Simulation summary

Calculations on ZrCuSiAs in P4/nmm with LDA yield a DOS within ~0.4 eV of E_F of 0.224 states/eV per atom.
With LDA, we obtain for a (100) film of HfGeTe (about 10 Å thick, with Pb for the outermost Ge) a work function φ of 4.47 eV.
Calculations on V_Pd⁰ in YAgPd₆O₈ in Pm3̄ (32-atom cell, from the pure elements) with HSE06 (remark: doubtful: it includes the strain energy of another functional's geometry) yield an energy of formation of 2.35 eV.
Calculations on the Ni₂Si (100) surface in P4/nmm (11.9 Å film) with MS1 yield a DOS within ~0.2 eV of E_F of 0.350 states/eV per atom.
With r2SCAN+D3(BJ), we obtain for the BaSnS₃ (001) surface in Pnma (14.5 Å film) a calculated electronic band gap of 1.27 eV.
Calculations on the Y₂Ni₂Ga (100) surface in Immm (6.2 Å film) with vdW-DF-cx yield a work function φ of 2.95 eV.
With PBEsol, we obtain for the ZrAg₅ (110) surface in P4/mmm (6.2 Å film) a DOS within ~0.2 eV of E_F of 0.532 states/eV per atom.
With LDA, we obtain for Ti₄SiC₂S in P6̄m2 a DOS within ~0.4 eV of E_F of 0.368 states/eV per atom.
Calculations on Mgᵢ⁰ in MgInBi in F4̄3m (24-atom cell) with LDA (remark: doubtful) yield a total spin moment m_s of the cell of 0.000 μ_B.
With PBEsol, we obtain for Oᵢ⁰ in Cd₅S₃Se₂ in Imm2 (30-atom cell) a calculated largest energy gap near the Fermi level of 0.609 eV and a calculated gap between the highest occupied and lowest unoccupied levels of 0.609 eV.
Calculations on the HfNiAuAl (101̄0) surface in P3̄m1 (3.7 Å film) with PBEsol yield a γ_surf of 2.31 J/m2.
Calculations on the (110) surface of ZrTiO4 in I41md (9.4 Å film) with HSEsol yield a calculated electronic band gap of 4.66 eV. When bulk ZrTiO4 (alloy, Pbcn) is measured, the band gap is 3.65 eV (diffuse reflectance at room temperature).
Calculations on Te_I in Li₃BrI₂ in Imm2 (1 in 18) with r2SCAN+rVV10 yield a total spin moment m_s of the cell of 1 μ_B and a maximum spin magnetic moment on a single atom of 0.483 μ_B.
Calculations on CdHg₄Te₅ in I4̄m2 with Stillinger-Weber (force field) yield an incompressibility of 42 GPa.
Calculations on MgCdO₂ in Pmmn with r2SCAN+rVV10 yield a formation enthalpy of -2.10 eV/atom.
Calculations on the CaMgIn (100) surface in P4/nmm (8.9 Å film) with HISS (remark: doubtful: it includes the strain energy of another functional's geometry) yield a γ_surf of 0.77 J/m2.
Calculations on a (010) slab of CaPtGa₂ (about 10 Å thick, with Sr for the outermost Ca) with PBEsol yield a work function φ of 2.36 eV.
With r2SCAN+D3(BJ), we obtain for Ta_W⁰ in TaWS₄ in Pmmn (24-atom cell, from the pure elements) an energy of formation of -0.81 eV.
With EAM (force field), we obtain for the (110) surface of Ag7Al3 in Pmm2 (7.1 Å film) a γ_surf of 0.94 J/m2.
With r2SCAN-L, we obtain for S substituting for O in scheelite-type YVO4 in I41/a (1 in 16) a calculated largest energy gap near the Fermi level of 1.813 eV and a calculated gap between the highest occupied and lowest unoccupied levels of 1.813 eV. As measured, undoped YVO4 (zircon, I41/amd) has a band gap of 3.8 eV (single crystal, optical absorption and reflectance).
Calculations on Nᵢ⁰ in MnFe₈Pt₂Pd in Pm (24-atom cell, from the pure elements) with r2SCAN (remark: not the ground state; doubtful: it includes the strain energy of another functional's geometry) yield an energy of formation of 0.12 eV.
Calculations on Hf2Au3Cu in P4mm with HSE06 yield a calculated electronic band gap of 0.00 eV.
With r2SCAN, we obtain for Au on the Te site in beta-TeO<sub>3</sub> (Au doping level: 25%) a unit cell dimension a of 4.926 Å, a c-axis lattice parameter of 13.09 Å, a ⟨d_NN⟩ (dopant site, 6-fold coordination) of 1.977 Å and a relative change in volume per atom of -0.709 %.
With ωB97X, we obtain for Rb₂PdBr₄Cl₂ in I4/mmm a calculated largest energy gap near the Fermi level of 5.973 eV and a calculated gap between the highest occupied and lowest unoccupied levels of 5.973 eV.